Computed values

HSE06 run on ScHf2NbO8 (I-4), neutral O vacancy (3-fold site), 24-atom cell finished: calculated width of the largest electronic gap close to E_F = 2.629 eV, calculated HOMO-LUMO gap = 1.599 eV, net spin magnetisation per cell = 2 μ_B, maximum site-projected spin moment = 0.560 μ_B
DD-RSH-CAM run on Na2LaO6I (R-3) finished: calculated width of the largest electronic gap close to E_F = 6.543 eV, calculated HOMO-LUMO gap = 6.543 eV
PBE0-1/3 run on Sr3NiPtO6 (R-3c), neutral F interstitial, 44-atom cell finished: calculated width of the largest electronic gap close to E_F = 3.298 eV, calculated HOMO-LUMO gap = 1.623 eV, net spin magnetisation per cell = 9 μ_B, maximum site-projected spin moment = 1.770 μ_B
r2SCAN run on MgCd2Se3 (P1), N(Se) (site 1 of 6), 1 in 12 finished: calculated width of the largest electronic gap close to E_F = 1.524 eV, calculated HOMO-LUMO gap = 0.000 eV
HSE06 run on YInSe3 (R-3), neutral In vacancy, 30-atom cell finished: calculated width of the largest electronic gap close to E_F = 1.381 eV, calculated HOMO-LUMO gap = 0.000 eV, net spin magnetisation per cell = 3 μ_B, maximum site-projected spin moment = 0.307 μ_B
DD-RSH-CAM run on Li2In2SiS6 (Cc) finished: calculated width of the largest electronic gap close to E_F = 4.019 eV, calculated HOMO-LUMO gap = 4.019 eV; vs expt.: band gap 3.61 eV (powder)
B3LYP run on orthorhombic silicon disulfide, vanadium-on-Si substitution, 1 in 12 finished: calculated width of the largest electronic gap close to E_F = 2.754 eV, calculated HOMO-LUMO gap = 2.754 eV, net spin magnetisation per cell = 1 μ_B, maximum site-projected spin moment = 0.978 μ_B
RS-DDH run on ilmenite-type ZnGeO3 (R-3), Ni substituting for Ge, 1 in 8 finished: calculated width of the largest electronic gap close to E_F = 4.069 eV, calculated HOMO-LUMO gap = 4.069 eV
LDA run on Fe3Al2Si3 (P-1), C(Si) (7-fold site), 16.7% C finished: calculated width of the largest electronic gap close to E_F = 0.311 eV, calculated HOMO-LUMO gap = 0.311 eV; vs expt.: undoped Fe3Al2Si3 (P-1): band gap 0.18 eV (polycrystal, Arrhenius plot of resistivity)
rev-vdW-DF2 run on Ba3InSe4Br (Fmmm) finished: calculated width of the largest electronic gap close to E_F = 2.206 eV, calculated HOMO-LUMO gap = 2.206 eV
HSE06 run on stibnite antimony sulfide finished: calculated width of the largest electronic gap close to E_F = 1.829 eV, calculated HOMO-LUMO gap = 1.829 eV; vs expt.: band gap 1.78 eV (298 K, direct)
HSE06 run on ordered In0.4Al0.6P0.6Sb0.4 (R3m), Ge(In) (next to 1 P and 3 Sb), 1 in 8 finished: calculated width of the largest electronic gap close to E_F = 0.411 eV, calculated HOMO-LUMO gap = 0.000 eV